Calculated properties

crystal, symmetry, case, method, result, experiment
Mg3Ru2Ga3 intermetallic, P-62m, "Co-for-Ru substitution (Co(Ru)), 1 out of 6", DFT-r2SCAN, lattice constant a 7.070 Å; lattice constant c 2.976 Å; mean distance from the doped site to its 11 nearest neighbours 2.669 Å; change in volume per atom -1.350 %, -
In2Bi2Te5 (indium bismuth telluride), P-3m1, -, r2SCAN+D3(BJ), lattice constant a 4.330 Å; lattice constant c 18.00 Å, -
Nb2Cr3Si, P63/mmc, "As substituting for Si, 1 in 6", DFT-r2SCAN, lattice constant a 4.837 Å; lattice constant c 8.129 Å; mean distance from the doped site to its 6 nearest neighbours 2.511 Å; change in volume per atom 0.332 %, -
AgSnMnTe3, -, "(001) film, about 9 Å thick (on the ordered crystal's own axes)", DFT-PBEsol, lattice constant a 4.056 Å; lattice constant b 7.963 Å; mean distance to the nearest neighbour 2.797 Å; height between the outermost atoms 7.587 Å, -
NbSnS3Se, P3m1, "Pb substituting for Sn (next to 6 S), 1 in 6", r2SCAN+D3(BJ), lattice constant a 3.571 Å; lattice constant c 23.90 Å; mean distance from the doped site to its 6 nearest neighbours 2.628 Å; change in volume per atom 0.540 %, -
Cd6S2Se3Te, Cm, "P-for-Se substitution (P(Se)) (site 2 of 3), 1 out of 9", DFT-r2SCAN, lattice constant a 16.11 Å; lattice constant b 4.234 Å; lattice constant c 10.37 Å; mean distance from the doped site to its 4 nearest neighbours 2.495 Å; change in volume per atom -0.866 %, -
Nb3V8Mo intermetallic, P3m1, "Zr-for-Nb substitution (Zr(Nb)) (next to 4 Nb and 12 V), 1 out of 9", DFT-r2SCAN, lattice constant a 5.067 Å; lattice constant c 8.065 Å; mean distance from the doped site to its 16 nearest neighbours 3.011 Å; change in volume per atom 0.710 %, -
Ag2HgSiS4, Pmn2_1, "Cu-for-Hg substitution (Cu(Hg)), 1 out of 4", DFT-r2SCAN, lattice constant a 7.522 Å; lattice constant b 7.037 Å; lattice constant c 6.571 Å; mean distance from the doped site to its 4 nearest neighbours 2.322 Å; change in volume per atom -2.850 %, -
D03 Fe3Ga, Fm-3m, -, DFT-PBEsol, lattice constant a 5.667 Å, a = 5.812 Å
Ca3Pd2Au7 intermetallic, C2/m, "Na-for-Ca substitution (Na(Ca)) (20-fold site), 1 out of 9", DFT-r2SCAN, lattice constant a 9.612 Å; lattice constant b 5.550 Å; lattice constant c 9.669 Å; mean distance from the doped site to its 20 nearest neighbours 3.502 Å; change in volume per atom -0.085 %, -
YSc2Cu intermetallic, -, "slab cut parallel to the (110) plane, ~8 Å thick, indexed on the ordered crystal's axes", DFT-PBEsol, lattice constant a 5.893 Å; lattice constant b 7.113 Å; mean distance to the nearest neighbour 2.627 Å; height between the outermost atoms 7.113 Å, -
Bi2Sb4S4Te5, -, "Sn-for-Bi substitution (Sn(Bi)) (next to 2 S and 4 Te) in a sheet, 1 out of 4", DFT-PBEsol, lattice constant a 4.130 Å; lattice constant b 10.84 Å; height between the outermost atoms 7.281 Å; mean distance from the doped site to its 6 nearest neighbours 3.015 Å; change in area per atom -0.097 %, -
Hf3Ta2S2Se8, Cm, -, r2SCAN+D3(BJ), lattice constant a 22.39 Å; lattice constant b 3.608 Å; lattice constant c 8.863 Å; density 7.556 g/cm³; mean distance to the nearest neighbour 2.578 Å; β of the conventional cell 102.0 °, -
Mg3Y2Si3N8, Pm, -, DFT-r2SCAN, lattice constant a 4.819 Å; lattice constant b 6.540 Å; lattice constant c 6.140 Å, -
LaNiSb (lanthanum nickel antimonide), P6_3/mmc, "Pb-for-Sb substitution (Pb(Sb)), 1 out of 8", DFT-r2SCAN, lattice constant a 4.422 Å; lattice constant c 8.488 Å; mean distance from the doped site to its 3 nearest neighbours 2.616 Å; change in volume per atom 0.560 %, -
Ga7Te10, R32, "Al substituting for Ga (site 1 of 3), 1 in 14", DFT-r2SCAN, lattice constant a 14.60 Å; lattice constant c 18.07 Å; mean distance from the doped site to its 4 nearest neighbours 2.635 Å; change in volume per atom 0.269 %, -
Sc4Si3 (scandium silicide), I-43d, "C-for-Si substitution (C(Si)), 1 out of 12", DFT-r2SCAN, lattice constant a 8.122 Å; mean distance from the doped site to its 8 nearest neighbours 2.673 Å; change in volume per atom -2.418 %, -
MoVSe4 (molybdenum vanadium selenide), Pmma, -, r2SCAN+D3(BJ), lattice constant a 12.71 Å; lattice constant b 3.304 Å; lattice constant c 5.750 Å; density 6.362 g/cm³; mean distance to the nearest neighbour 2.485 Å; mean distance from V to its 6 nearest neighbours 2.477 Å, -
Sn5Te6, C2/m, -, rVV10, lattice constant a 7.696 Å; lattice constant b 4.444 Å; lattice constant c 21.89 Å, -
Nb3WSeTe7, Cm, "Ta-for-Nb substitution (Ta(Nb)) (site 2 of 3), 1 out of 9", rVV10, lattice constant a 6.352 Å; lattice constant b 3.667 Å; lattice constant c 27.81 Å; mean distance from the doped site to its 6 nearest neighbours 2.824 Å; change in volume per atom 0.096 %, -
PtAu8 intermetallic, I4/mmm, -, DFT-r2SCAN, lattice constant a 8.712 Å; lattice constant c 4.100 Å; density 18.90 g/cm³; mean distance to the nearest neighbour 2.884 Å; shortest distance between two atoms 2.876 Å, -
Hf2TiV2N5 (hafnium titanium vanadium nitride), R3m, "C-for-N substitution (C(N)) (site 1 of 5), 1 out of 20", DFT-PBEsol, lattice constant a 3.059 Å; lattice constant c 36.67 Å; mean distance from the doped site to its 6 nearest neighbours 2.170 Å; change in volume per atom 0.663 %, -
MgPt2In intermetallic, I4/mmm, -, DFT-r2SCAN, lattice constant a 4.188 Å; lattice constant c 7.518 Å, -
TiMo5Ge2 (titanium molybdenum germanide), P-4m2, -, DFT-r2SCAN, lattice constant a 4.958 Å; lattice constant c 4.889 Å, -
Sr3Bi2, P-3m1, "As substituting for Bi, 1 in 12", DFT-r2SCAN, lattice constant a 5.563 Å; lattice constant c 7.550 Å; mean distance from the doped site to its 8 nearest neighbours 3.451 Å; change in volume per atom -1.045 %, -
Ga4P3As, Cc, "Te substituting for P (site 1 of 3), 1 in 12", DFT-r2SCAN, lattice constant a 7.841 Å; lattice constant b 13.67 Å; lattice constant c 7.510 Å; mean distance from the doped site to its 4 nearest neighbours 2.660 Å; change in volume per atom 2.857 %, -
full-Heusler Co2FeAl, -, "Ru-for-Co substitution (Ru(Co)), 25% Ru doping", DFT-r2SCAN, lattice constant a 5.744 Å; mean distance from the doped site to its 8 nearest neighbours 2.513 Å; change in volume per atom 4.601 %, -
Sr4TiCoO8 (strontium titanium cobalt oxide), Cmmm, "N-for-O substitution (N(O)) (next to 1 Co), 1 out of 16", DFT-HSE06, lattice constant a 5.414 Å; lattice constant b 12.48 Å; lattice constant c 5.413 Å; mean distance from the doped site to its nearest neighbour 1.733 Å; change in volume per atom 1.193 %, -
SrCo3Ge2 (strontium cobalt germanide), P6/mmm, "Cu-for-Co substitution (Cu(Co)), 1 out of 18", DFT-r2SCAN, lattice constant a 5.476 Å; lattice constant c 3.543 Å; mean distance from the doped site to its 4 nearest neighbours 2.449 Å; change in volume per atom 0.546 %, -
CaAuAs (calcium gold arsenide), P6_3mc, -, DFT-PBEsol, lattice constant a 4.387 Å; lattice constant c 7.796 Å, -
MgAgCu2, I-4m2, -, DFT-r2SCAN, lattice constant a 3.860 Å; lattice constant c 7.769 Å, -
Ti4RhCo intermetallic, P4/mmm, -, DFT-r2SCAN, lattice constant a 3.030 Å; lattice constant c 9.686 Å; density 6.596 g/cm³; mean distance to the nearest neighbour 2.636 Å; shortest distance between two atoms 2.603 Å, -